Computed values

| formula | space group | method | remark | top zone-centre optical mode [cm^-1] | experiment |
|---|---|---|---|---|---|
| Ta2MgO6 | P321 | DFT (r2SCAN) | without LO-TO splitting | 892 | - |
| Fe2BaNaF9 | P21/c | r2SCAN+U | without LO-TO splitting | 593 | - |
| Ta2CaO6 | P-31m | DFT (r2SCAN) | has imaginary modes; without LO-TO splitting | 760 | - |
| Zn2CoTa2O8 | C2/c | r2SCAN+U | without LO-TO splitting | 857 | - |
| Fe4Mn8Y | Cm | DFT (r2SCAN) | without LO-TO splitting | 306 | - |
| RuTmBa2O6 | Fm-3m | DFT (r2SCAN) | without LO-TO splitting | 774 | - |
| tetragonal La2CoO4 | I4/mmm | r2SCAN+U | without LO-TO splitting | 674 | - |
| Ga2ZnTeO6 | C2/c | DFT (r2SCAN) | without LO-TO splitting | 779 | - |
| ZnIn2Se2S2 | P1 | r2SCAN+rVV10 | without LO-TO splitting | 318 | - |
| SnGeSe4 | P-42c | r2SCAN+rVV10 | without LO-TO splitting | 307 | - |
| NdOs4Sb12 | Im-3 | DFT (r2SCAN) | has imaginary modes; without LO-TO splitting | 206 | - |
| TaVO4 | P21/c | r2SCAN+U | without LO-TO splitting | 876 | - |
| PtSrSbO6 | P312 | DFT (r2SCAN) | without LO-TO splitting | 656 | - |
| Mg2CaBaGe2 | P-3m1 | DFT (r2SCAN) | without LO-TO splitting | 290 | - |
| RbMnF4·H2O | C2/c | r2SCAN+U | without LO-TO splitting | 3588 | - |
| Ni3(AsO4)2 | P-1 | r2SCAN+U | without LO-TO splitting | 841 | - |
| fluorite CdF2 | Fm-3m | DFT (r2SCAN) | without LO-TO splitting | 313 | highest zone-centre phonon = 315 cm⁻¹ (300 K, Raman scattering) |
| C10H8CdN6S2 | Cmce | r2SCAN+rVV10 | without LO-TO splitting | 3211 | - |
| SrSi2B2O8 | Pnma | DFT (r2SCAN) | without LO-TO splitting | 1175 | - |
| SnCaS2F | P4/nmm | r2SCAN+rVV10 | without LO-TO splitting | 415 | - |
| Li4NbO4 | I4/m | DFT (r2SCAN) | has imaginary modes; without LO-TO splitting | 752 | - |
| SrCuO2 | Cmcm | DFT (r2SCAN) | without LO-TO splitting | 569 | highest zone-centre phonon = 580 cm⁻¹ (single crystal, polarized far-infrared reflectivity fit) |
| Y2LaCs3S6 | C2/m | r2SCAN+rVV10 | without LO-TO splitting | 267 | - |
| La3MnGa5O14 | P321 | r2SCAN+U | without LO-TO splitting | 770 | - |
| BaTeO3 | P21/c | DFT (r2SCAN) | without LO-TO splitting | 765 | highest zone-centre phonon = 728 cm⁻¹ (powder, ATR infrared) |
| La4MnOS6 | P63mc | DFT (r2SCAN) | without LO-TO splitting | 377 | - |
| Pb9Cl2O8F16 | R-3 | r2SCAN+rVV10 | without LO-TO splitting | 1108 | - |
| RbMgPO4·6H2O | Pmn21 | r2SCAN+rVV10 | has imaginary modes; without LO-TO splitting | 3538 | - |
| cascandite (CaScSi3O9H) | - | DFT (r2SCAN) | without LO-TO splitting | 2937 | - |
| La2O6S | C2/c | DFT (r2SCAN) | without LO-TO splitting | 1147 | - |
| skippenite (Bi2TeSe2) | R-3m | r2SCAN+rVV10 | without LO-TO splitting | 171 | highest zone-centre phonon = 159 cm⁻¹ (rhombohedral tetradymite-type, 300 K, polarised micro-Raman) |
| SiSF2 | Pnna | r2SCAN+rVV10 | has imaginary modes; without LO-TO splitting | 969 | - |